Crystal, Symmetry, System, Functional, Remark, Result, measured
2H-tantalum disulfide, -, -, PBE+D3(BJ), -, lattice constant a 3.301 Å; lattice constant c 12.04 Å; density 7.168 g/cm³; mean distance to the nearest neighbour 2.467 Å; mean spacing of the layers 6.017 Å, "a = 3.315 Å (2H), density 6.86 g/cm³ (hexagonal)"
WMoO6, Pmc21, -, rVV10, -, lattice constant a 3.746 Å; lattice constant b 3.875 Å; lattice constant c 14.19 Å; density 6.059 g/cm³; mean distance to the nearest neighbour 1.791 Å; mean spacing of the layers 7.094 Å, -
ordered LiCuSe₀.₅Te₀.₅, P4mm, -, r²SCAN, -, lattice constant a 4.025 Å; lattice constant c 6.467 Å, -
MnP-type palladium monogermanide, Pnma, -, PBE, -, lattice constant a 5.876 Å; lattice constant b 3.558 Å; lattice constant c 6.347 Å, "a = 5.8, b = 3.5 Å (powder, X-ray diffraction, on the paper's own axes)"
Fe₂PCl, P4mm, -, rev-vdW-DF2, doubtful, lattice constant a 3.608 Å; lattice constant c 4.954 Å; density 4.587 g/cm³; mean distance to the nearest neighbour 2.186 Å; mean spacing of the layers 4.954 Å, -
rock-salt cesium chloride, -, -, PBEsol, -, lattice constant a 6.888 Å; density 3.422 g/cm³; mean distance to the nearest neighbour 3.444 Å; shortest distance between two atoms 3.444 Å, "a = 7.11 Å (β (B1, rock-salt), high-temperature phase, above 730 K), density 3.23 g/cm³ (halite type, high-temperature phase)"
antifluorite potassium telluride, -, -, r²SCAN, -, lattice constant a 8.186 Å, a = 8.233 Å (anti-fluorite)
Cs₄ZnCl₆, Im-3m, "S on the Cl site (S_Cl), sublattice concentration 1/18", PBEsol, -, lattice constant a 9.616 Å; mean distance from the doped site to its nearest neighbour 2.292 Å; change in volume per atom 0.334 %, -
ZrVC₂, P4/mmm, "P on the C site (P_C) (next to 4 V and 2 Zr), sublattice concentration 1/16", LDA, -, lattice constant a 3.147 Å; lattice constant c 4.411 Å; mean distance from the doped site to its 6 nearest neighbours 2.394 Å; change in volume per atom 2.959 %, -
Th₃B₂C₃, P2/m, "O on the B site (O_B), sublattice concentration 1/8", r²SCAN, -, lattice constant a 3.746 Å; lattice constant b 3.780 Å; lattice constant c 9.231 Å; mean distance from the doped site to its nearest neighbour 1.390 Å; change in volume per atom -0.821 %, -
zinc-blende GaN, F-43m, "Si substituting for Ga, 1 in 27", PBE, -, lattice constant a 4.548 Å; mean distance from the doped site to its 4 nearest neighbours 1.804 Å; change in volume per atom -0.062 %, -
PbCdTe₂, R-3m, "I on the Te site (I_Te), sublattice concentration 1/14", PBE, -, lattice constant a 4.509 Å; lattice constant c 22.01 Å; mean distance from the doped site to its 6 nearest neighbours 3.365 Å; change in volume per atom 1.167 %, -
gold(I) sulfide, Pn-3m, -, PBE, -, lattice constant a 5.325 Å, a = 5.021 Å (diffraction)
beta-Sn, I41/amd, -, PBE, -, lattice constant a 5.925 Å; lattice constant c 3.225 Å; density 6.966 g/cm³; mean distance to the nearest neighbour 3.070 Å; shortest distance between two atoms 3.070 Å, "a = 5.83, c = 3.182 Å (β-Sn, polycrystal, matrix phase in melt-spun Sn-3.5Ag alloy, X-ray diffraction), density 7.304 g/cm³ (white, 293.15 K)"
WReS₄, Cm, -, PBE+D3(BJ), -, lattice constant a 12.20 Å; lattice constant b 3.128 Å; lattice constant c 5.451 Å; density 8.048 g/cm³; mean distance to the nearest neighbour 2.390 Å; β of the conventional cell 98.75 °, -
FeCo₂, -, "(0001) surface slab, approximately 12 Å thick, {111} in cubic notation", PBE, -, lattice constant a 2.515 Å; mean distance to the nearest neighbour 2.480 Å; height between the outermost atoms 10.15 Å, -
Zn2SSe, P-4m2, under -1% of biaxial strain in the (001) plane, PBE, -, lattice constant a 3.915 Å; lattice constant c 5.636 Å, -
LN-type zinc metatitanate, -, "Al on the Zn site (Al_Zn), Al doping level: 25%", PBEsol, -, lattice constant a 5.036 Å; lattice constant c 13.71 Å; mean distance from the doped site to its 6 nearest neighbours 1.934 Å; change in volume per atom -1.546 %, -
PbMnO₄, Cmmm, "Cr on the Mn site (Cr_Mn), in-plane biaxial strain of -1.2%, (001)-oriented ({001} in the tetragonal setting), 1 of 4 sites doped", PBE, -, lattice constant a 6.611 Å; lattice constant b 6.736 Å; lattice constant c 3.199 Å; mean distance from the doped site to its 6 nearest neighbours 1.936 Å; change in volume per atom 0.260 %, -
β-gallium selenide, P6₃/mmc, -, PBE+D3(BJ), -, lattice constant a 3.777 Å; lattice constant c 15.96 Å; density 5.009 g/cm³; mean distance to the nearest neighbour 2.467 Å; mean spacing of the layers 7.981 Å, "a = 3.759, c = 16.04 Å (β), density 5.03 g/cm³ (hexagonal)"
ordered In₀.₇₅Ga₀.₂₅Se, P3m1, "S on the Se site (S_Se) (site 4 of 4), sublattice concentration 1/16", PBE+D3(BJ), -, lattice constant a 3.946 Å; lattice constant c 16.52 Å; mean distance from the doped site to its 3 nearest neighbours 2.537 Å; change in volume per atom -0.657 %, -
VTiCN, R3m, "Hf on the Ti site (Hf_Ti), sublattice concentration 1/7", PBEsol, -, lattice constant a 2.964 Å; lattice constant c 14.57 Å; mean distance from the doped site to its 6 nearest neighbours 2.169 Å; change in volume per atom 1.998 %, -
Cd₄Hg₂SSe₅, P3m1, -, r²SCAN, -, lattice constant a 4.327 Å; lattice constant c 21.17 Å, -
AuCdSn₂, P-3m1, -, PBEsol, -, lattice constant a 4.497 Å; lattice constant c 5.596 Å; density 9.263 g/cm³; mean distance to the nearest neighbour 2.820 Å; shortest distance between two atoms 2.798 Å, -
TiWCr2C2, P4mm, -, PBEsol, -, lattice constant a 3.021 Å; lattice constant c 7.005 Å; density 9.344 g/cm³; mean distance to the nearest neighbour 1.980 Å; shortest distance between two atoms 1.908 Å, -
WSSe, P-3m1, "Cl on the Se site (Cl_Se), sublattice concentration 1/8", PBE+D3(BJ), -, lattice constant a 3.199 Å; lattice constant c 12.52 Å; mean distance from the doped site to its 3 nearest neighbours 2.518 Å; change in volume per atom -0.629 %, -
Ga₂NAs, P3m1, -, PBE, -, lattice constant a 3.630 Å; lattice constant c 6.098 Å, -
CdZnO2, R3m, -, PBEsol, -, lattice constant a 3.366 Å; lattice constant c 17.02 Å; density 6.258 g/cm³; mean distance to the nearest neighbour 2.018 Å; shortest distance between two atoms 1.937 Å, -
Sn₂ZnO₃, P2₁/m, "Cd on the Zn site (Cd_Zn), sublattice concentration 1/4", PBE+D3(BJ), -, lattice constant a 6.083 Å; lattice constant b 3.990 Å; lattice constant c 8.446 Å; mean distance from the doped site to its 4 nearest neighbours 2.326 Å; change in volume per atom -1.813 %, -
InGaS₃, R3c, -, PBE, -, lattice constant a 6.444 Å; lattice constant c 17.32 Å; density 4.492 g/cm³; mean distance to the nearest neighbour 2.437 Å; mean distance from Ga to its 6 nearest neighbours 2.533 Å, -
titanium nickel tin, I-4m2, "Nb on the Ti site (Nb_Ti), +0.75% equibiaxial strain parallel to (001), Nb doping level 12.5%", PBE, -, lattice constant a 4.238 Å; lattice constant c 5.931 Å; mean distance from the doped site to its 4 nearest neighbours 2.573 Å; change in volume per atom 0.156 %, -
Sr2ZrSnO6, I4/m, "K substituting for Sr, 1 in 6", PBE, -, lattice constant a 5.817 Å; lattice constant c 8.336 Å; mean distance from the doped site to its 8 nearest neighbours 2.871 Å; change in volume per atom 0.874 %, -